First-principles data

Formula  Symmetry  Case  Theory  Remark  Result  measured
RbAgO  No. 139  (001) in-plane biaxial strain of -1%  PBEsol  -  strain energy 1.092 meV per atom; mean in-plane stress σ∥ (positive = tensile) -0.676 GPa  -
Sc2SeTe2  -  sheet  r²SCAN  -  ionization potential (IP) 5.63 eV  -
CuPt-ordered Ga2PAs  R3m  -  SevenNet-0+D3(BJ) (machine-learned potential)  -  average volume per atom 21.4 Å3/atom  -
SnZnSSe  -  sheet, uniaxial strain εyy = +2%, y in-plane and ⊥ shortest lattice vector  PBEsol  -  strain energy 0.228 meV per atom; uniaxial stress (tension positive) 0.117 N/m  -
Y2ScInN4  No. 67  -  r²SCAN  -  average volume per atom 13.4 Å3/atom  -
TaHfW2N4  No. 25  ordered Pmm2 structure with 22% unlike-atom pairs  PBEsol  -  average volume per atom 10.5 Å3/atom  -
orthorhombic LaCrO3  -  -  r²SCAN  not the ground state  calculated bandgap energy 1.75 eV  band gap 3.21 eV (powder)
Ba2SI2  No. 72  -  r²SCAN  -  calculated lowest direct band-gap energy E_dir 3.027 eV  -
SrO2  No. 139  with the lattice vectors of BaO2  PBEsol  -  lowest zone-center optical phonon frequency (negative if imaginary) -211.7 cm^-1; mean high-frequency relative permittivity 3.284; static refractive index n(0) averaged over directions 1.812; double refraction (ne − no) 0.084  -
KAuO2  Cmcm  +2% uniaxial strain along [001]  PBE  doubtful  hole conductivity effective mass (directional harmonic mean) 2.251 m0; strain energy 3.899 meV per atom  -
YLiOSe  P3m1  on the lattice of YLiOTe  MACE-MPA-0 (machine-learned potential)  -  lowest zone-center optical phonon frequency (negative if imaginary) 75.35 cm^-1  -
LaNbO4  I41/a  +0.5% biaxial strain in the (001) plane  PET-MAD-S 1.6+D3(BJ) (machine-learned potential)  -  average volume per atom 14.0 Å3/atom  unstrained LaNbO4 (C2/c): volume 13.95 Å³/atom (diffraction)
Ba2ZrTiO6  No. 123  at 8 GPa  LDA  -  calculated bandgap energy 1.92 eV  Ba2ZrTiO6 (alloy, Pm-3m) at ambient pressure: band gap 3.3 eV (diffuse reflectance)
CdGe2HfO5  No. 156  with the lattice vectors of ZnGe2HfO5  rVV10  -  average nearest-neighbor distance 2.101 angstrom; average distance from the Cd site to its 3 nearest neighbors 2.089 angstrom  -
TaV3C4  No. 221  -  PBE  -  bulk modulus K 307 GPa  -
ZrZn3  No. 221  with the lattice vectors of TiZn3  SevenNet-0 (machine-learned potential)  -  polycrystalline P-wave velocity 4.944 km/s; isotropic aggregate VS 2.305 km/s; Debye temperature (elastic) 312.3 K  -
γ-AlH3  -  +2% [100] uniaxial strain, lateral dimensions fixed  HSE06@PBE  -  calculated lowest direct band-gap energy E_dir 4.387 eV  unstrained AlH3 (R-3c): optical gap 3.72 eV (powder, UV-vis diffuse reflectance absorption edge)
BaLaBiI8  No. 5  -  PBEsol0  -  calculated bandgap energy 2.48 eV  -
B2 CoFe  No. 221  -  PBEsol  -  ρ 8.591 g/cm3; average nearest-neighbor distance 2.433 angstrom; a-axis length 2.810 angstrom; shortest interatomic distance involving Co 2.433 angstrom  density 8.23 g/cm³ (wairauite, calculated from X-ray cell), a = 2.85 Å (B2, 298 K)
InGa2PSb2  I-4m2  -  MACE-MPA-0 (machine-learned potential)  -  average volume per atom 28.3 Å3/atom  -
Mn3SnN  No. 166  (0001) in-plane biaxial strain of +2.4%  HSE06  -  magnetic moment 0.00 μB per atom  unstrained Mn3SnN (perovskite, Pm-3m): saturation moment per atom 0.396 μB (ferromagnetic, per Mn atom)
SnSi2Ge3  No. 119  -  AM05  -  lowest zone-center optical phonon frequency (negative if imaginary) 63.79 cm^-1  -
NiCuAl2  No. 160  with the lattice vectors of AgCuAl2  PBE  -  (ρλ)_c 11.76 10⁻¹⁶ Ω m²  -
RuCoNiSi6  Imm2  -  PET-OMat-S (machine-learned potential)  without LO-TO splitting  top zone-centre optical mode 363 cm^-1  -
Al2SeS  -  sheet  r²SCAN  -  calculated bandgap energy 2.33 eV  -
TlGaTe2  -  sheet, uniaxial strain εyy = +1.5%, y in-plane and ⊥ shortest lattice vector  PBEsol  -  calculated lowest direct band-gap energy E_dir 0.589 eV  -
γ-CuBr  -  (001) in-plane biaxial strain of +3%  rev-vdW-DF2  -  lowest zone-center optical phonon frequency (negative if imaginary) 118.0 cm^-1  -
Ga2AlNAs2  Cm  -  vdW-DF-cx  -  calculated bandgap energy 0.00 eV  -
Sc4AlN5  No. 166  -  LDA  -  calculated bandgap energy 0.00 eV  -
Zn2SSe  No. 26  -  PBEsol  -  calculated lowest direct band-gap energy E_dir 1.625 eV  -
LiBS2  No. 156  uniaxial strain ε = +1% along [0001]  PBEsol  -  hole conductivity effective mass (directional harmonic mean) 0.884 m0  -
MnFePt  No. 156  -  LDA  -  ρ 14.38 g/cm3; average nearest-neighbor distance 2.400 angstrom; a-axis length 2.571 angstrom; length of lattice vector c 6.173 angstrom; average distance from the Pt site to its 12 nearest neighbors 2.612 angstrom  -